Calculated properties

PBE predicts that ordered Hf0.4Ti0.6O2 (space group R-3m, No. 166) (at 10 GPa) has a cell length a of 3.475 Å, a c-axis length of 41.47 Å, a density ρ of 7.590 g/cc, an average nearest-neighbor distance of 2.053 Å, a shortest bond length from Ti to its first coordination sphere of 1.984 Å and a maximum first-shell bond length around titanium of 2.104 Å. PBE predicts that ordered Si0.5Ge0.5 (space group Cm, No. 8) has a cell length a of 13.16 Å, a unit cell dimension b of 3.969 Å, a c-axis length of 5.610 Å, a density ρ of 3.785 g/cc, an average nearest-neighbor distance of 2.403 Å and a ∠(a, c) of the conventional cell of 115.2 °. PBEsol predicts that nickel monosilicide (space group Pmmn, No. 59) (+2.4% biaxial strain in the (100) plane) has a cell length a of 2.851 Å, a unit cell dimension b of 3.335 Å, a c-axis length of 4.795 Å, a density ρ of 6.320 g/cc, an average nearest-neighbor distance of 2.359 Å and a shortest bond length from Si to its first coordination sphere of 2.359 Å. Measurements on NiSi (Pmmn) find a = 3.027 Å (powder XRD, on the paper's own axes). Measurements on unstrained NiSi (B31 (MnP type), Pnma) find a density of 5.86 g/cm³. r2SCAN gives ordered Mo0.5W0.5O3 (space group P4mm, No. 99) (+0.75% biaxial strain in the (001) plane) a cell length a of 5.336 Å, a c-axis length of 3.982 Å, a density ρ of 5.503 g/cc, an average nearest-neighbor distance of 1.818 Å, a shortest bond length from O to its first coordination sphere of 1.709 Å and a maximum first-shell bond length around oxygen of 1.910 Å. PBEsol gives TaNb7N8 (space group Fmm2) (-3% uniaxial strain along [001]) a cell length a of 5.929 Å, a unit cell dimension b of 11.47 Å, a c-axis length of 9.854 Å, a density ρ of 9.348 g/cc, an average nearest-neighbor distance of 2.188 Å and a shortest bond length from Nb to its first coordination sphere of 2.186 Å. r2SCAN gives NbMoN2 (space group P-6m2) (at 5 GPa) a cell length a of 2.900 Å, a c-axis length of 11.27 Å, a density ρ of 8.777 g/cc, an average nearest-neighbor distance of 2.182 Å, a shortest bond length from Mo to its first coordination sphere of 2.165 Å and a maximum first-shell bond length around molybdenum of 2.168 Å. PBE predicts that R8 silicon (space group R-3, No. 148) (+0.5% uniaxial strain along [0001]) has a cell length a of 9.451 Å, a c-axis length of 5.692 Å, a density ρ of 2.542 g/cc, an average nearest-neighbor distance of 2.369 Å, a shortest bond length from Si to its first coordination sphere of 2.364 Å and a maximum first-shell bond length around silicon of 2.427 Å. Experimentally, unstrained Si (Fd-3m) has a density of 2.33 g/cm³ (bulk). PBEsol predicts that magnesium germanium nitride (space group P3m1, No. 156) (-2.25% biaxial strain in the (0001) plane) has a cell length a of 3.141 Å, a c-axis length of 5.443 Å, a density ρ of 4.463 g/cc, an average nearest-neighbor distance of 1.867 Å, a maximum first-shell bond length around nitrogen of 2.146 Å and an out-of-plane strain normal to (0001) of 1.112 %. Experiment gives unstrained MgGeN2 (Pna21) a density of 4.41 g/cm³ (X-ray density, X-ray powder diffraction). PBEsol gives Sc2PBr (space group P4/mmm) a cell length a of 4.698 Å, a c-axis length of 3.268 Å, a density ρ of 4.623 g/cc, an average nearest-neighbor distance of 2.861 Å, a shortest bond length from Sc to its first coordination sphere of 2.861 Å and a maximum first-shell bond length around scandium of 2.861 Å. PBEsol gives In4P3As (space group P3m1) a cell length a of 4.184 Å, a c-axis length of 13.75 Å, a density ρ of 4.996 g/cc and an average nearest-neighbor distance of 2.559 Å. PBE predicts that orthorhombic bismuth metasilicate (space group Cmc21, No. 36) has a cell length a of 15.45 Å, a unit cell dimension b of 5.565 Å, a c-axis length of 5.416 Å, a density ρ of 7.506 g/cc and an average nearest-neighbor distance of 1.914 Å. In experiments on it, a = 15.19, c = 5.314 Å (on the paper's own axes). PBE predicts that Ge5Sn3 (space group Amm2) (at 5 GPa) has a cell length a of 4.169 Å, a unit cell dimension b of 8.399 Å, a c-axis length of 11.96 Å, a density ρ of 5.705 g/cc, an average nearest-neighbor distance of 2.524 Å and a mean first-shell distance at the Sn site of 2.631 Å.